DFT results

We ran SCAN on a neutral Te antisite on the Se site (Te_Se) in a sheet of BiSbSeTe2 (relative to the pure elements, supercell of 35 atoms) (remark: doubtful: it includes the strain energy of another functional's geometry) and found that its ΔEf is 0.42 eV.
When a sheet of FePTe3 is calculated with PBE, the VBM depth below vacuum is 4.71 eV.
When a neutral O vacancy (next to 2 Sc and 1 Zr) in Sc4HfZrO10 (Pm) (32-atom cell, from the pure elements) is calculated with SevenNet-0 (machine-learned potential), the ΔEf is 6.60 eV.
When a sheet of Ga4S2SeTe (Cm) (2-layer) is calculated with LDA, the electron band mass is 0.17 m_e.
We ran SevenNet-l3i5 (machine-learned potential) on Ag3AsO4 (P-43n) and found that its heat of formation is -0.62 eV/atom. Experiment gives Ag3AsO4 (P-43n) a formation enthalpy of -634 kJ/mol (at 298 K).
When a (001) slab of bcc Fe (Im-3m) (slab thickness = 21.3 Å) is calculated with PBE+rVV10L, the work function φ is 3.99 eV. Measurements on the (001) surface of Fe (Im-3m) find a work function of 4.67 eV ((001) face).
When CoFe3 (Pmma) is calculated with PET-OMat-S (machine-learned potential) (remark: without LO-TO splitting), the highest-frequency Γ mode without LO–TO splitting is 307 cm^-1.
We ran PET-OMAD-S (machine-learned potential) on Mo at the Zr position (Mo_Zr) in C5Ta4Zr (R-3m) (1 in every 4 substituted) and found that its substitution energy is 2.48 eV.
We ran PBE on NbO8Sc2Ta (C2) and found that its calculated density is 6.032 g cm⁻³, its mean nearest-neighbor separation is 1.943 Å, its lattice parameter a is 6.822 Å, its b is 10.74 Å, its unit cell dimension c is 4.967 Å and its cell angle beta (conventional cell) is 131.9 °.
We ran HSE06 on Se at the Cl position (Se_Cl) in B1 ClCs (1 in every 16 substituted) and found that its calculated widest DOS gap near the Fermi level EF is 3.084 eV, its calculated energy gap between occupied and unoccupied states is 1.529 eV, its total spin magnetic moment of the cell is 1 Bohr magnetons and its largest local spin magnetic moment μ_spin is 0.513 Bohr magnetons. Experiment gives undoped ClCs (Pm-3m) a band gap of 8.3 eV.
When a neutral Ta vacancy in TaWMoN3 (Pmn21) (24-atom cell, from the pure elements) is calculated with PBEsol, the ΔEf is 1.08 eV.
When the (110) surface of rock-salt SnSe (Fm-3m) (8.4 Å film) is calculated with HSE06, the electron affinity χ is 3.68 eV. As measured, SnSe (orthorhombic (GeS-type, Pnma)) has an electron affinity of 4.03 eV ((100) face, photoemission plus optical absorption).
We ran PBEsol on a neutral missing Te atom (v_Te) in CdSnTe2 (R-3m) (supercell size: 28 atoms) and found that its electronic density of states near the Fermi level (within about 0.4 eV) is 0.277 states/eV per atom.
We ran PBEsol on a neutral Sn vacancy in SnSiO4 (Cmmm) (24-atom cell, from the pure elements) (remark: doubtful) and found that its ΔEf is 9.18 eV.
We ran HSE06+D3(BJ) on In3GaSe4 (Pm) (remark: doubtful: it includes the strain energy of another functional's geometry) and found that its excess enthalpy over a mechanical mixture of R3m InSe and R3m GaSe is 13.58 meV atom⁻¹.
When In at the W position (In_W) in a sheet of SeTeW (1 in every 12 substituted) is calculated with vdW-DF-cx (remark: doubtful: it includes the strain energy of another functional's geometry), the substitution energy is 2.58 eV.
When a neutral Si-on-Sn antisite in SnSi3Ge4 (Pmm2) (32-atom cell, from the pure elements) is calculated with optB88-vdW, the ΔEf is -0.16 eV.
We ran PBEsol on a (110) slab of MoNi4Ti (C2/m) (slab thickness = 7.5 Å) and found that its E_surf is 2.93 J m-2.
We ran r2SCAN on a (001) slab of epsilon-FeSi (P2_13) (slab thickness = 6.6 Å) and found that its E_surf is 2.02 J m-2.
When Se at the P position (Se_P) (next to 6 Nb) in As3Nb5P3Ta (C2) (1 in every 9 substituted) is calculated with PBEsol, the substitution energy is 0.47 eV.
When Mg at the Sc position (Mg_Sc) in Ge2Sc2Te5 (P-3m1) (1 in every 8 substituted) is calculated with LDA (remark: doubtful: it includes the strain energy of another functional's geometry), the substitution energy is 1.91 eV.
When MnP-type PdGe (Pnma) is calculated with AM05 (remark: doubtful: it includes the strain energy of another functional's geometry), the heat of formation is -0.52 eV/atom.
When a (11-20) slab of Al2NP (R3m) (slab thickness = 5.2 Å) is calculated with PBEsol, the calculated band gap Eg is 0.78 eV.
When a neutral Se antisite on the Ge site (Se_Ge) (next to 1 S and 2 Se) in a sheet of Ge2SSe (supercell size: 32 atoms) is calculated with PBE, the work function φ is 4.27 eV.
When In2GaAl3N6 (Cm) is calculated with PBE, the lattice parameter a is 12.14 Å, the b is 3.272 Å and the unit cell dimension c is 7.776 Å.
When a neutral interstitial H atom (H_i) in MgO (P4_2/mnm) (Mg-rich limit, 32-atom supercell) is calculated with MACE-MPA-0 (machine-learned potential), the ΔEf is 1.11 eV.
When W at the Nb position (W_Nb) in rhombohedral perovskite KNbO3 (1 in every 7 substituted) is calculated with WC (remark: doubtful: it includes the strain energy of another functional's geometry), the substitution energy is 1.47 eV.
We ran HSE06@PBE on AlGaN2 (P3m1) and found that its calculated band gap Eg is 3.87 eV.
When the (110) surface of W (Im-3m) (17.9 Å film) is calculated with MACE-MPA-0 (machine-learned potential), the E_surf is 3.26 J m-2. Experiment gives W (Im-3m) a mean surface energy of 2.8 J/m² (solid-vapor surface).
We ran PBE+D2 on B2FeZr2 (P4/mbm) (remark: doubtful: it includes the strain energy of another functional's geometry) and found that its heat of formation is -0.56 eV/atom.
We ran PBEsol on a (11-20) slab of AlAsInP (P3m1) (slab thickness = 6.1 Å) and found that its electron affinity χ is 4.56 eV.
We ran PBEsol on a (11-20) slab of AlN2Y (R-3m) (slab thickness = 8.0 Å) and found that its VBM depth below vacuum is 3.17 eV.